Na2ZnSn2S6 [Fdd2] / r²SCAN+D4 / formation energy: -0.86 eV atom⁻¹
alpha-sodium trioxovanadate(V) / r²SCAN+rVV10 / atomisation energy per atom: 5.44 eV atom⁻¹
C15 TaV2 / B3LYP / mean atomic volume: 15.1 Å3/atom [experimental value: volume 15.29 Å³/atom (diffraction)]
YbFe2O4 [R-3m] / r²SCAN+rVV10, corrected for spin-orbit coupling / formation energy: -2.30 eV atom⁻¹